- Nb2RuC (space group P63/mmc): MACE-MPA-0 (machine-learned potential) elastic constant C44 48.81 GPa, Poisson's ratio νH in the Hill approximation 0.360, isotropic aggregate VP 5.968 km s⁻¹, polycrystalline shear wave velocity 2.794 km s⁻¹, Debye temperature (elastic) 387.6 K
- 4H-zinc sulfide: PET-OMAD-S (machine-learned potential) elastic constant C44 29.60 GPa, Poisson's ratio νH in the Hill approximation 0.304, isotropic aggregate VP 5.377 km s⁻¹, polycrystalline shear wave velocity 2.854 km s⁻¹, Debye temperature (elastic) 354.4 K [measured: ZnS (F-43m): longitudinal speed of sound 5.398 km/s (295 K, Voigt-Reuss-Hill average of measured elastic constants); ZnS (phase not stated): Debye temperature 315 K (calorimetric, limit T to 0 K); ZnS (sphalerite, F-43m): Poisson's ratio 0.29 (CVD material), transverse speed of sound 2.56 km/s (mean value for mineral)]
- YTiGa (space group P4/nmm): PET-OMat-S (machine-learned potential) elastic constant C44 35.79 GPa, Poisson's ratio νH in the Hill approximation 0.296, isotropic aggregate VP 4.649 km s⁻¹, polycrystalline shear wave velocity 2.502 km s⁻¹, Debye temperature (elastic) 297.9 K
- Cu2ZnGeTe4 (space group I-42m): PET-OMAD-S (machine-learned potential) elastic constant C44 30.75 GPa, Poisson's ratio νH in the Hill approximation 0.321, isotropic aggregate VP 3.723 km s⁻¹, polycrystalline shear wave velocity 1.912 km s⁻¹, Debye temperature (elastic) 213.1 K
- VAlN2 (space group P-4m2): MACE-MPA-0 (machine-learned potential) elastic constant C44 48.58 GPa, Poisson's ratio νH in the Hill approximation 0.376, isotropic aggregate VP 7.269 km s⁻¹, polycrystalline shear wave velocity 3.243 km s⁻¹, Debye temperature (elastic) 489.5 K
- GaBNP (space group P3m1): PET-OMAD-S (machine-learned potential) elastic constant C44 83.93 GPa, Poisson's ratio νH in the Hill approximation 0.221, Vickers hardness HV from an empirical formula 16.54 GPa, isotropic aggregate VP 8.283 km s⁻¹, polycrystalline shear wave velocity 4.957 km s⁻¹, Debye temperature (elastic) 719.6 K
- yttrium monosulfide (space group Fm-3m), same cell size and shape as YSe: DFT (PBEsol) elastic constant C44 20.60 GPa, free-carrier plasma energy averaged over all directions 6.246 eV, mean ρ0 × λ over crystal directions 10.79 10⁻¹⁶ Ω m², Poisson's ratio νH in the Hill approximation 0.264, isotropic aggregate VP 4.806 km s⁻¹, polycrystalline shear wave velocity 2.724 km s⁻¹ [measured: YS (Fm-3m): transverse speed of sound 3.18 km/s (from the elastic constants, on a single crystal); unstrained YS (Fm-3m): C44 30 GPa, Poisson's ratio 0.284 (single crystal, isotropic average of ultrasonic single-crystal elastic constants), longitudinal speed of sound 5.794 km/s (single crystal, isotropic average of ultrasonic single-crystal elastic constants)]
- wurtzite InN (space group P63mc): DFT (PBEsol) elastic constant C44 47.80 GPa, Poisson's ratio νH in the Hill approximation 0.324, Vickers hardness HV from an empirical formula 8.146 GPa, isotropic aggregate VP 5.476 km s⁻¹, polycrystalline shear wave velocity 2.796 km s⁻¹, Debye temperature (elastic) 374.1 K [measured: Vickers hardness 11.2 GPa, Debye temperature 660 K (298 K); InN (P63mc): C44 55 GPa (film, grazing-incidence inelastic x-ray scattering)]